Simulation summary

BaSrCa2Te4 in P2/m, at 600 K
functional: r²SCAN+rVV10
lattice component of thermal conductivity (κl): 2.3 W/m·K
isotopically pure κph: 2.3 W/m·K
lattice contribution to the thermal conductivity with 100 nm grains: 1.7 W/m·K
lattice contribution to the thermal diffusivity: 2.0 mm²/s
ρc_v: 1.15 MJ/(m³ K)
anharmonic phonon line width in % of frequency (heat-capacity-weighted average): 3.5

RbCdPO4 in P21/m, at 300 K
functional: r²SCAN
lattice component of thermal conductivity (κl): 1.2 W/m·K
isotopically pure κph: 1.2 W/m·K
lattice contribution to the thermal conductivity with 100 nm grains: 1.1 W/m·K
lattice contribution to the thermal diffusivity: 0.62 mm²/s
ρc_v: 1.94 MJ/(m³ K)
anharmonic phonon line width in % of frequency (heat-capacity-weighted average): 6.8

RuLu6O12 in No. 148, evaluated at temperature T = 300 K
functional: r²SCAN
remark: metallic, and in good metals electrons carry most of the heat; the lattice part leaves out scattering by electrons, so may be too high
a-axis lattice thermal conductivity: 2.9 W/m·K
phonon thermal conductivity along b: 2.9 W/m·K
κL along c: 3.4 W/m·K

NiSiB2O6 in No. 148, evaluated at temperature T = 300 K
functional: r²SCAN+U
a-axis lattice thermal conductivity: 26 W/m·K
phonon thermal conductivity along b: 26 W/m·K
κL along c: 19 W/m·K

BaSr2As2 in P-3m1, at 300 K
functional: r²SCAN+rVV10
lattice component of thermal conductivity (κl): 2.2 W/m·K
isotopically pure κph: 2.2 W/m·K
lattice contribution to the thermal conductivity with 100 nm grains: 1.6 W/m·K
lattice contribution to the thermal diffusivity: 1.9 mm²/s
ρc_v: 1.13 MJ/(m³ K)
anharmonic phonon line width in % of frequency (heat-capacity-weighted average): 2.5

K2SnAs2S6 in P-3, at 600 K
functional: r²SCAN+rVV10
a-axis lattice thermal conductivity: 1.1 W/m·K
phonon thermal conductivity along b: 1.1 W/m·K
κL along c: 0.46 W/m·K

GeAsP in P21, at 600 K
functional: r²SCAN+rVV10
a-axis lattice thermal conductivity: 9.1 W/m·K
phonon thermal conductivity along b: 9.5 W/m·K
κL along c: 2.0 W/m·K

AlBa3HO4 in No. 62, evaluated at temperature T = 300 K
functional: r²SCAN
a-axis lattice thermal conductivity: 1.9 W/m·K
phonon thermal conductivity along b: 1.8 W/m·K
κL along c: 1.8 W/m·K

Sn4SeS5 in No. 12, evaluated at temperature T = 300 K
functional: r²SCAN+rVV10
remark: metallic, and in good metals electrons carry most of the heat; the lattice part leaves out scattering by electrons, so may be too high
a-axis lattice thermal conductivity: 1.0 W/m·K
phonon thermal conductivity along b: 2.3 W/m·K
κL along c: 0.63 W/m·K

Nb4SiTe4 in No. 55, evaluated at temperature T = 300 K
functional: r²SCAN+rVV10
remark: metallic, and in good metals electrons carry most of the heat; the lattice part leaves out scattering by electrons, so may be too high
lattice component of thermal conductivity (κl): 7.6 W/m·K
isotopically pure κph: 8.3 W/m·K
lattice contribution to the thermal conductivity with 100 nm grains: 3.9 W/m·K
lattice contribution to the thermal diffusivity: 5.2 mm²/s
ρc_v: 1.46 MJ/(m³ K)
anharmonic phonon line width in % of frequency (heat-capacity-weighted average): 0.97
lab value: thermal conductivity 1.1 W/(m K) (polycrystal, 295 K, four-contact method)

altaite (lead monotelluride), evaluated at temperature T = 300 K
functional: r²SCAN+rVV10
lattice component of thermal conductivity (κl): 1.8 W/m·K
isotopically pure κph: 1.8 W/m·K
lattice contribution to the thermal conductivity with 100 nm grains: 1.6 W/m·K
lattice contribution to the thermal diffusivity: 1.5 mm²/s
ρc_v: 1.20 MJ/(m³ K)
anharmonic phonon line width in % of frequency (heat-capacity-weighted average): 5.3
lab value: thermal conductivity 2 W/(m K) (300 K)

Nb2C (niobium hemicarbide) in No. 164, evaluated at temperature T = 600 K
functional: r²SCAN
remark: metallic, and in good metals electrons carry most of the heat; by r2SCAN, their part is 32 W/(m K) at 300 K; the lattice part leaves out scattering by electrons, so may be too high
a-axis lattice thermal conductivity: 88 W/m·K
phonon thermal conductivity along b: 88 W/m·K
κL along c: 25 W/m·K

BiScSe3 in R3m, at 600 K
functional: r²SCAN+rVV10
lattice component of thermal conductivity (κl): 1.6 W/m·K
isotopically pure κph: 1.6 W/m·K
lattice contribution to the thermal conductivity with 100 nm grains: 1.2 W/m·K
lattice contribution to the thermal diffusivity: 1.0 mm²/s
ρc_v: 1.55 MJ/(m³ K)
anharmonic phonon line width in % of frequency (heat-capacity-weighted average): 4.9

In2BaSe2S2 in No. 66, evaluated at temperature T = 300 K
functional: r²SCAN+rVV10
lattice component of thermal conductivity (κl): 2.6 W/m·K
isotopically pure κph: 2.6 W/m·K
lattice contribution to the thermal conductivity with 100 nm grains: 1.7 W/m·K
lattice contribution to the thermal diffusivity: 2.0 mm²/s
ρc_v: 1.32 MJ/(m³ K)
anharmonic phonon line width in % of frequency (heat-capacity-weighted average): 2.3

CoLa3O6 in No. 36, evaluated at temperature T = 600 K
functional: r²SCAN+U
lattice component of thermal conductivity (κl): 1.6 W/m·K
isotopically pure κph: 1.6 W/m·K
lattice contribution to the thermal conductivity with 100 nm grains: 1.4 W/m·K
lattice contribution to the thermal diffusivity: 0.65 mm²/s
ρc_v: 2.50 MJ/(m³ K)
anharmonic phonon line width in % of frequency (heat-capacity-weighted average): 6.2

NaSrBO3 (sodium strontium orthoborate) in No. 14, evaluated at temperature T = 300 K
functional: r²SCAN
lattice component of thermal conductivity (κl): 1.8 W/m·K
isotopically pure κph: 1.8 W/m·K
lattice contribution to the thermal conductivity with 100 nm grains: 1.6 W/m·K
lattice contribution to the thermal diffusivity: 0.72 mm²/s
ρc_v: 2.44 MJ/(m³ K)
anharmonic phonon line width in % of frequency (heat-capacity-weighted average): 3.8

AlPt2 in No. 62, evaluated at temperature T = 600 K
functional: r²SCAN
remark: metallic, and in good metals electrons carry most of the heat; the lattice part leaves out scattering by electrons, so may be too high
lattice component of thermal conductivity (κl): 1.3 W/m·K
isotopically pure κph: 1.3 W/m·K
lattice contribution to the thermal conductivity with 100 nm grains: 1.1 W/m·K
lattice contribution to the thermal diffusivity: 0.45 mm²/s
ρc_v: 2.79 MJ/(m³ K)
anharmonic phonon line width in % of frequency (heat-capacity-weighted average): 6.0

VCrS4 in No. 187, evaluated at temperature T = 600 K
functional: r²SCAN+rVV10
a-axis lattice thermal conductivity: 32 W/m·K
phonon thermal conductivity along b: 32 W/m·K
κL along c: 1.6 W/m·K

monoclinic silicon diphosphate in No. 14, evaluated at temperature T = 600 K
functional: r²SCAN
a-axis lattice thermal conductivity: 5.0 W/m·K
phonon thermal conductivity along b: 3.6 W/m·K
κL along c: 4.5 W/m·K

TbMnO3 in Pnma, at 600 K
functional: r²SCAN+U
a-axis lattice thermal conductivity: 2.8 W/m·K
phonon thermal conductivity along b: 3.6 W/m·K
κL along c: 3.0 W/m·K

SnMn2CaO6 in No. 146, evaluated at temperature T = 600 K
functional: r²SCAN+U
a-axis lattice thermal conductivity: 4.0 W/m·K
phonon thermal conductivity along b: 4.0 W/m·K
κL along c: 2.9 W/m·K

CuSbS3 in No. 148, evaluated at temperature T = 600 K
functional: r²SCAN+rVV10
lattice component of thermal conductivity (κl): 5.6 W/m·K
isotopically pure κph: 5.6 W/m·K
lattice contribution to the thermal conductivity with 100 nm grains: 3.3 W/m·K
lattice contribution to the thermal diffusivity: 2.9 mm²/s
ρc_v: 1.95 MJ/(m³ K)
anharmonic phonon line width in % of frequency (heat-capacity-weighted average): 3.2

Ho2O2S (holmium oxysulfide) in No. 164, evaluated at temperature T = 300 K
functional: r²SCAN
lattice component of thermal conductivity (κl): 16 W/m·K
isotopically pure κph: 16 W/m·K
lattice contribution to the thermal conductivity with 100 nm grains: 8.9 W/m·K
lattice contribution to the thermal diffusivity: 7.4 mm²/s
ρc_v: 2.18 MJ/(m³ K)
anharmonic phonon line width in % of frequency (heat-capacity-weighted average): 1.1

BaC2O2N2 in R-3c, at 300 K
functional: r²SCAN
lattice component of thermal conductivity (κl): 1.4 W/m·K
isotopically pure κph: 1.4 W/m·K
lattice contribution to the thermal conductivity with 100 nm grains: 1.2 W/m·K
lattice contribution to the thermal diffusivity: 0.86 mm²/s
ρc_v: 1.65 MJ/(m³ K)
anharmonic phonon line width in % of frequency (heat-capacity-weighted average): 3.7

Mo3FeS4 in No. 2, evaluated at temperature T = 300 K
functional: r²SCAN
lattice component of thermal conductivity (κl): 1.7 W/m·K
isotopically pure κph: 1.7 W/m·K
lattice contribution to the thermal conductivity with 100 nm grains: 1.3 W/m·K
lattice contribution to the thermal diffusivity: 0.78 mm²/s
ρc_v: 2.14 MJ/(m³ K)
anharmonic phonon line width in % of frequency (heat-capacity-weighted average): 3.5

Pd2La2AsPO2 in No. 99, evaluated at temperature T = 300 K
functional: r²SCAN
remark: metallic, and in good metals electrons carry most of the heat; the lattice part leaves out scattering by electrons, so may be too high
a-axis lattice thermal conductivity: 4.3 W/m·K
phonon thermal conductivity along b: 4.3 W/m·K
κL along c: 1.5 W/m·K

CrAsTe in No. 29, evaluated at temperature T = 300 K
functional: r²SCAN
lattice component of thermal conductivity (κl): 14 W/m·K
isotopically pure κph: 14 W/m·K
lattice contribution to the thermal conductivity with 100 nm grains: 6.4 W/m·K
lattice contribution to the thermal diffusivity: 7.8 mm²/s
ρc_v: 1.79 MJ/(m³ K)
anharmonic phonon line width in % of frequency (heat-capacity-weighted average): 0.48

Li3AsO4 (lithium orthoarsenate) in No. 31, evaluated at temperature T = 300 K
functional: r²SCAN
a-axis lattice thermal conductivity: 16 W/m·K
phonon thermal conductivity along b: 12 W/m·K
κL along c: 19 W/m·K

Ca2CuRuO6 in P21/c, at 600 K
functional: r²SCAN
a-axis lattice thermal conductivity: 2.4 W/m·K
phonon thermal conductivity along b: 2.4 W/m·K
κL along c: 2.6 W/m·K

double perovskite FeCa2SbO6, evaluated at temperature T = 300 K
functional: r²SCAN+U
a-axis lattice thermal conductivity: 6.1 W/m·K
phonon thermal conductivity along b: 5.9 W/m·K
κL along c: 6.3 W/m·K

ErVO4 in I41/amd, at 600 K
functional: r²SCAN
a-axis lattice thermal conductivity: 3.6 W/m·K
phonon thermal conductivity along b: 3.6 W/m·K
κL along c: 4.6 W/m·K

GaF3 in R-3c, at 600 K
functional: r²SCAN
a-axis lattice thermal conductivity: 4.8 W/m·K
phonon thermal conductivity along b: 4.8 W/m·K
κL along c: 7.1 W/m·K